r2SCAN+D3(BJ)-ATM gives LaMgNO [Pca2$_{1}$, no. 29] a volume of 16 Å³/atom.
r²SCAN gives a neutral missing Ca atom in calcium copper oxide (CaCuO$_{2}$) [Cmcm, no. 63] (32-atom supercell, referenced to the pure elements) a defect formation energy of 6.1 eV.
r²SCAN gives Se on the Cl site in a sheet of lithium hafnium chloride (Li$_{2}$HfCl$_{6}$) (1/24 substitution) an electron affinity of 6.1 eV.
r²SCAN predicts that Ge on the Sn site in NiAs-type PtSn (6.25% Ge-doped) has a lattice constant a of 4.119 Å, a lattice constant c of 5.471 Å, a mean distance from the doped site to its 6 nearest neighbours of 2.660 Å and a change in volume per atom of -0.988 %.
PBEsol gives intermetallic CaMg$_{2}$Zn$_{9}$ [C2/m, no. 12] (remark: doubtful: it relaxed to a cell whose proportions differ from the given one's by over 8%; without LO-TO splitting) a top optical phonon of 263 cm-1.
MACE-MPA-0 (machine-learned potential) predicts that a neutral missing Ag atom in barium cobalt silver nitride (Ba$_{2}$CoAgN) [P4/mmm, no. 123] (30-atom supercell, referenced to the pure elements) has a defect formation energy of 0.4 eV.
rev-vdW-DF2 predicts that AsPS$_{3}$Sb$_{4}$Te [Cm, no. 8] (remark: doubtful: the gap is so narrow that the bands may be crossed or inverted) has a calculated band gap of 0.1 eV.
HSE06 gives AgAlGaNaO$_{4}$ [I-4, no. 82] an energy of formation of -2.0 eV/atom.
r²SCAN gives the (110) surface of La6Co2N [C2/m] (3.7 Å film) a work function of 2.3 eV.
TASK gives Li4SrBi2 [R-3m] a calculated band gap of 1.6 eV.
GAM predicts that S$_{2}$SeTe$_{2}$Zn$_{5}$ [Cm, no. 8] has a calculated band gap of 1.2 eV.
r²SCAN gives the (10-10) surface of Mg6Pt2Ag [P-3m1] (15.9 Å film) a work function of 3.4 eV.
PBEsol predicts that Cd on the vanadium site in zinc vanadium oxide (Zn$_{3}$V$_{2}$O$_{8}$) [Cmce, no. 64] (1/4 substitution) (remark: doubtful: the moment doesn't fit the electron count, so bands are partly filled on this k-mesh) has a net spin moment of the cell of 2.5 μB and a largest spin moment on one atom of 0.620 μB.
PBEsol gives the (010) surface of intermetallic Y$_{6}$Zn$_{5}$Al [Cmmm, no. 65] (film 7.5 angstroms in thickness) a work function of 3.6 eV.
HSE06@PBE predicts that stishovite (O$_{2}$Si) has a calculated smallest direct gap of 7.694 eV. When it is measured, the optical gap is 8.75 eV (single crystal, 290 K, optical absorption threshold).
r2SCAN+rVV10 predicts that O$_{8}$SiSnSr$_{4}$ [F222, no. 22] (remark: doubtful: it includes the strain energy of another functional's geometry) has an energy of formation of -2.9 eV/atom.
HSE06 predicts that sodium indium oxide (NaInO$_{2}$) [R-3m, no. 166] has a calculated band gap of 3.6 eV. Experiment gives NaInO2 (R-3m) a band gap of 3.9 eV (rhombohedral delafossite, powder, diffuse reflectance spectroscopy).
r2SCAN+rVV10 predicts that a neutral missing S atom (site 3 of 3) in platinum sulfide (Pt$_{2}$S$_{3}$) [R-3m, no. 166] (Pt-rich environment, 40 atoms per supercell) has a defect formation energy of 1.1 eV.
r²SCAN gives the (010) surface of MgHf5N6 [C2/m] (4.7 Å film) a calculated band gap of 0.0 eV.
r²SCAN predicts that Si on the P site in yavapaiite-type GeO$_{8}$P$_{2}$Sr [C2/m, no. 12] (1/8 substitution) has a net spin moment of the cell of 1 μB and a largest spin moment on one atom of 0.556 μB.
r2SCAN+D3(BJ) predicts that Bi2Sb2S3Te3 [Pm] has a hole mass (harmonic mean over directions) of 0.215 m_e.
HSE12s gives the (010) surface of niobium telluride (Nb$_{2}$Te$_{3}$) [P2$_{1}$/m, no. 11] (film 5.4 angstroms in thickness) a calculated band gap of 0.6 eV.
r²SCAN predicts that a neutral C interstitial in TiTaCu [P4/nmm] (24-atom cell) has a density of states within about 0.4 eV of the Fermi level of 0.803 states/eV per atom.
HLE17 predicts that the (110) surface of pyrite N$_{2}$Pd [Pa-3, no. 205] (film 3.4 angstroms in thickness) has an electron affinity of 5.5 eV.